First-principles data

## WO2Cl2 (tungsten(VI) dichloride dioxide) (Pmc21)
M08-SO results
calculated energy gap: 6.0 eV
experiment: WO2Cl2 (Cc): band gap 2.8 eV (UV-vis diffuse reflectance)